Computed values

Compound  Space group  System  Theory  Remark  Result  experiment
clean α-Al$_{2}$O$_{3}$(0001) surface  -  F atom (bonded to Ta; one of 2 alike) of intact adsorbed TaF5, 0.73 nm⁻² coverage  r2SCAN on r2SCAN+rVV10 geometries  -  ground-state Bader charge of F -0.62 e; final-state partial charge on F from Bader analysis, including the charge of the core hole 0.03 e; gain in QTAIM electron population of the adsorbate due to the core hole (exaggerates the charge transfer) 0.26  -
reaction 3 Ni(tmeda)Cl2(g) + 1/2 [AlCl3]2(g) + 9/2 H2(g) → Ni3Al(s) + 3 tmeda(g) + 9 HCl(g)  -  tmeda: tetramethylethylenediamine  r2SCAN+rVV10//rev-vdW-DF2  this method missed its lab check, putting depositions too far uphill  electronic contribution to the reaction energy 6.40 eV; reaction Gibbs energy at 200 °C with all gaseous species at partial pressures of 1 bar 2.70 eV; reaction Gibbs energy at 300 °C with all gaseous species at partial pressures of 1 bar 2.00 eV; reaction Gibbs energy at 400 °C with all gaseous species at partial pressures of 1 bar 1.30 eV  -
α-cristobalite SiO$_{2}$(101) surface with 4.9 single silanol groups per nm²  -  band of the symmetric C-H stretch of CH3 bonded to Si (3 modes per cell) at the reacting site before the step O-SiMe3* + Al2Me6 → O-Al2Me5* + SiMe4 (earlier: SiMe3(NMe2) binds at O-H and loses NMe2 as HNMe2), 1.6 nm² supercell  DFT-PBEsol  such values missed their lab check in r2SCAN+rVV10  intensity-weighted ⟨ν̃_harm⟩ 2945 cm^-1  -
diamond-cubic germanium  -  selenium on a lattice site, lowest-energy configuration for each charge state  DD-r2SCAN  -  relaxation volume ΔV$_{rel}$ of the 0 charge state 15.1 Å^3; dE_f/dε for biaxial strain in the (001) plane, tension positive, q = 0 -91 meV/%; dE_f/dε (uniaxial stress ∥ [110], tensile ε > 0, q = 0) -45 meV/%  -
gaseous BMe3(thf)  -  name: trimethyl(tetrahydrofuran)boron  PBE0-D3(BJ)//ωB97X-D3(BJ)  not checked against measurements  IP_vert 9.10 eV; IP_ad 7.84 eV  -
short-circuited TiN(111)/ZrO$_{2}$(001)/TiN(111) capacitor with a polar Pca2_1 film and Ti-terminated electrodes  -  8 cation planes thick, rock-salt TiN strained to fit the film, abrupt single-domain model, polarization counted from cubic fluorite, with 1/2 O added for each outermost cation at its top interface, polarized away from the top interface  r2SCAN+rVV10  not checked against measurements; includes any change in the interface's reconstruction  excess-oxygen formation energy at the initially stoichiometric interface (uncorrected, chemical potential set by O$_{2}$ at 0 K) -5.72 eV per O added  -
MoN (molybdenum mononitride)  Pnma  substitutional gallium on the molybdenum site, chemical potentials bounded by the elemental phases or spontaneous vacancy formation, competing compounds not considered  PBEsol on r2SCAN geometries  not checked against measurements; the perfect host can distort, which makes this less sure  dissolution energy of Ga from bulk Ga (Mo-rich) 2.04 eV; dissolution energy of Ga from bulk Ga (N-rich) 0.97 eV  -
unpassivated clean InN(10$\bar{1}$0) surface  -  reaction NH2N(CH3)2(g) → NH2* + N(CH3)2* (dissociative adsorption; NH2 goes to the In atom and N(CH3)2 to the N atom) at two bonded surface atoms (bare In and bare N), surface cell area 1.61 nm²  transition-state theory on HSE06-D3(BJ)//r2SCAN+rVV10  r2SCAN+rVV10 missed its lab check on barriers; a carrier lies partly on the slab's underside; a higher saddle may lie on the way; its electronic state is in doubt  log10 of the reaction rate per free site in s⁻¹ from the gas at 1 Torr and 550 °C -5.2; log10 of the reaction rate per free site in s⁻¹ from the gas at 1 Torr and 700 °C -4.3; log10(k/s⁻¹) from the adsorbed state at 400 °C -7.6; log10(k/s⁻¹) from the adsorbed state at 550 °C -3.8; log10(k/s⁻¹) from the adsorbed state at 700 °C -1.2  -
gaseous MnO2F  -  name: fluorodioxomanganese  binary-encounter-Bethe (BEB) theory on G0W0 levels//ωB97X-D3(BJ)  not checked against measurements; a ground state's spin is unsure  total ionisation cross section σ$_{ion}$ for 100 eV electrons 7.28 Å²; total ionisation cross section σ$_{ion}$ for 200 eV electrons 6.68 Å²; total ionisation cross section σ$_{ion}$ for 500 eV electrons 4.45 Å²; total ionisation cross section σ$_{ion}$ for 1000 eV electrons 2.85 Å²  -
IrSi (iridium monosilicide)  Pnma  cell setting with b < a < c  DFT-r2SCAN  -  a 5.540 Å; lattice parameter b 3.259 Å; unit-cell parameter c 6.265 Å  a = 5.558, b = 3.211, c = 6.273 Å (diffraction, on the paper's own axes)
3C-carborundum  -  substitutional gold on the silicon site, 3C polytype, charge -2, spin 1/2, about Cs symmetry, nucleus: Si with 4 C at 1.82 to 1.90 Å, 1.82 Å from the atom with the most spin  DFT-HSE06  the isotropic part lacks core polarization  smallest-magnitude principal value of the ²⁹Si hyperfine tensor 15.5 MHz; middle principal silicon-29 HFC value by magnitude 15.7 MHz; ²⁹Si A-tensor eigenvalue of greatest magnitude 16.2 MHz  -
reaction MoO2Br2(g) + 5/3 BH3(g) → Mo(s) + 2/3 BBr3(g) + BH2OH(g) + H2O(g)  -  -  CCSD(T) with measured sublimation enthalpies  -  change in enthalpy on reaction, ΔH, at 298 K -3.21 eV  -
fcc Cu symmetric tilt Σ5 (310)/[001] GB with Pt solute  -  solute concentration at the boundary of 1 atom/0.81 nm²  DFT-r2SCAN  not checked against measurements  energy change on moving the solute from a substitutional site in bulk Cu to its most stable site on either fracture surface -0.09 eV  -
pristine SrO-terminated (001) facet of SrTiO$_{3}$ in its tetragonal phase  -  etch step CHF3(g) → CHF2 (on 1 O and 2 Sr) + F (on 4 Sr and 1 Ti), with the surface's Ti-O, Sr-O and Sr-O parted (CHF3 breaking its C-F bond), surface unit cell of 1.21 nm²  rev-vdW-DF2//r2SCAN+rVV10  not checked against measurements  reaction energy with the separated reactants as the zero of energy -3.04 eV  -
amorphous InGaZnO4 (cooled at 3 K/ps)  -  Zn atom (bonded to 5 O; to 4 O without the defect; 3.72 Å from the defect) at an O vacancy (charge +2; the missing O was bonded to 2 In and 1 Ga; nearest metals In at 2.0 Å, Ga at 2.1 Å, Ga at 2.5 Å, In at 2.7 Å and Ga at 3.3 Å)  HSE06 on r2SCAN geometries  such values missed their lab check; a learned potential made the glass  ⁶⁷Zn C_Q 15.1 MHz  -
gaseous AlH2(CF3)  -  name: dihydrido(trifluoromethyl)aluminium  binary-encounter-Bethe (BEB) theory on G0W0 levels//ωB97X-D3(BJ)  not checked against measurements  total ionisation cross section σ$_{ion}$ for 100 eV electrons 8.52 Å²; total ionisation cross section σ$_{ion}$ for 200 eV electrons 7.36 Å²; total ionisation cross section σ$_{ion}$ for 500 eV electrons 4.66 Å²; total ionisation cross section σ$_{ion}$ for 1000 eV electrons 2.92 Å²  -
AlFI$_{3}$(ads) → AlFI$_{2}$(ads) + I(ads) on Al-terminated D023-ZrAl$_{3}$(110)  -  -  RPBE//rev-vdW-DF2  this method puts whole depositions too far uphill  reaction energy for separately adsorbed reactants and products -1.05 eV  -
gas-phase dissociation Pd(OH)(Me-amd)⁺ → Pd(OH)⁺ + Me-amd  -  Me-amd: N,N'-dimethylacetamidinato  ωB97M-V//ωB97X-D3(BJ)  not checked against measurements  fragmentation energy at 0 K 3.94 eV  -
gas-phase dissociative ionization e⁻ + Co(CO)2(NO)(py) → Co(CO)2(py)⁺ + NO + 2 e⁻  -  py: pyridine  ωB97M-V//ωB97X-D3(BJ)  not checked against measurements; spin-contaminated  0 K thermochemical limit for the reaction 7.15 eV  -
wurtzite aluminium nitride  P6$_{3}$mc  substitutional osmium on the aluminum site, charge -1, spin 1, about C3v symmetry, nucleus: Al with 4 N at 1.87 to 1.93 Å, 3.27 Å from the atom with the most spin, mean of 3 alike  r2SCAN on HSE06 geometries  -  ²⁷Al quadrupolar coupling constant 4.70 MHz; atomic spin population (Voronoi partitioning) 0.004 electrons  -
hydroxylated wurtzite ZnO(0001) surface with 5.6 OH per nm² in bridge sites  -  B atom (bonded to 3 Cl, and to O of the surface) of intact adsorbed BCl3, 0.92 nm⁻² coverage  HSE06 ΔSCF on r2SCAN+rVV10 geometries  its lab check passed, but had no case like this; the slab has an unscreened polarization field; the slab's own field lowers the top's lines by roughly 0.2 eV against the substrate's; at best metastable, as a reacted form is lower; a bond of the surface opens  B 1s core ionization energy (relative to the vacuum level of the surface with no adsorbate, calibrated using one experimental peak) 195.33 eV  -
adsorbate-free Co(0001)  -  band of the Mo-O stretch of O bonded to two Co and Mo (one mode per cell) at the reacting site after the step MoO2Cl2 → MoOCl2* + O*, 0.8 nm² supercell  r2SCAN+rVV10  not checked against measurements; the product may have lower forms  I$_{IR}$ per cell (E ⊥ surface) 0.1 km/mol  -
intermediate in the gas-phase ligand-exchange reaction Rh(CH$_{2}$CHCH$_{2}$)(CO)$_{2}$ + SiCl(CH$_{3}$)$_{3}$ → RhCl(CO)$_{2}$ + Si(CH$_{2}$CHCH$_{2}$)(CH$_{3}$)$_{3}$  -  singlet, Rh–C not yet broken, Rh–Cl already formed, no other reacting bond present  PBE0-D3(BJ)//ωB97X-D3(BJ)  not checked against measurements  H$_{rel}$ (298 K, separated reactants as zero) 51.2 kJ/mol  -
ZrN(100) surface carrying 4.8 adsorbed bromine atoms per nm², with no adsorbates beforehand  -  reaction 1/2 Br2(g) → Br(surface), surface unit cell of 0.84 nm²  r2SCAN+rVV10  not checked against measurements  cumulative average reaction energy up to this coverage, starting from zero -2.96 eV; average reaction energy from 2.4 per nm² to this coverage -2.81 eV  -
adsorbed CH$_{2}$CH$_{2}$OH on Ru(0001) bearing 1.3 preadsorbed 2,4-dimethylpentadienyl (dmpd) groups per nm²  -  1.59 nm² cell, dmpd: 2,4-dimethylpentadienyl  rev-vdW-DF2  this method missed its lab check on clean surfaces  formation energy referenced to gas-phase CH$_{4}$, H$_{2}$O and H$_{2}$ 1.36 eV  -
Mo$_{2}$N (dimolybdenum nitride)  I4$_{1}$/amd  freestanding 0.48-nm-diameter nanowire oriented along the [110] direction, 9 atoms per unit cell, composition Mo$_{6}$N$_{3}$  DFT-r2SCAN  partly reconstructed from the ideal cut; magnetic here, unlike the bulk, perhaps spuriously; functionals differ widely on its moments; another spin state competes  maximum magnetic moment per atomic site 0.55 Bohr magnetons; minimum local magnetic moment (negative if antiparallel to the largest) -0.39 Bohr magnetons; net total of the atom-resolved magnetic moments (9-atom cell) 0.48 Bohr magnetons  -
dissociation of adsorbed Si$_{2}$Cl$_{6}$ into 2 adsorbed SiCl$_{3}$ on the Si-terminated TaSi$_{2}$(10$\bar{1}$2) surface precovered with 5.2 I per nm²  -  1.53 nm² surface supercell  harmonic transition-state theory on RPBE//rev-vdW-DF2  only an estimate, as no saddle converged; may be too fast, as any rise to the separated fragments isn't counted  log10(s$_{r}$) at 300 °C, with s$_{r}$ the reactive sticking coefficient without blocking by the layer -24.9  -
NO adsorbed on Al-terminated NiAl(100)  -  -  RPBE//rev-vdW-DF2  the same calculation in rev-vdW-DF2 missed its lab check on binding energies  harmonic free energy of adsorption at 10 Pa and 200 °C -1.93 eV; harmonic free energy of adsorption at 10 Pa and 300 °C -1.67 eV; harmonic free energy of adsorption at 10 Pa and 400 °C -1.41 eV  -
MFM capacitor at V = 0 (film: Pca21 HfO$_{2}$ (111), both electrodes: Ru (0001))  -  6 cation planes thick, hcp Ru strained to fit the film, abrupt single-domain model, polarization counted from cubic fluorite, with 1/2 O added for each outermost cation at its top interface, polarized toward the top interface  r2SCAN+rVV10  not checked against measurements  out-of-plane internal field E$_{int}$ in the film (positive if parallel to the polarization) 3.9 MV/cm  -
Hf$_{0.5}$Zr$_{0.5}$O$_{2}$/SiO$_{2}$ bilayer on (001) silicon  -  O atom (bonded to 1 H at 0.97 Å, 1 Si at 1.68 Å and 1 Zr at 2.36 Å; bonded to the added H; 0.3 Å into the amorphous Hf0.5Zr0.5O2 from the SiO2/Hf0.5Zr0.5O2 interface nearest the channel's lower face) at interstitial H (charge +1; 1.0 Å into the amorphous Hf0.5Zr0.5O2 from the SiO2/Hf0.5Zr0.5O2 interface nearest the channel's lower face) in a stack  DFT-HSE06  one small model of the interface  IAO partial charge on O in the ground state -0.81 e  -
aqueous species TeOF(OH)$_{2}$⁻  -  seesaw, S = 0  B3LYP-D4/C-PCM with 12 explicit outer waters  a species may have a lower form  average first-shell Te–F distance 2.158 Å; average tellurium–oxo bond length 1.872 Å; average Te–O(hydroxide) bond length 2.022 Å; total number of HBs donated to the outer solvating waters 2; H-bond count with outer waters (solute as acceptor) 7  -
adsorbate-free W(110)  -  Si atom (bonded to N and 3 C) of intact adsorbed SiMe3(NEt2), 0.88 nm⁻² coverage  r2SCAN ΔSCF on r2SCAN+rVV10 geometries  its lab check passed, but had no case like this; the hole is probably overscreened in this small cell  Si 2p3/2 core-level binding energy (CLBE, Fermi-level reference, aligned to one measured peak) 101.27 eV  -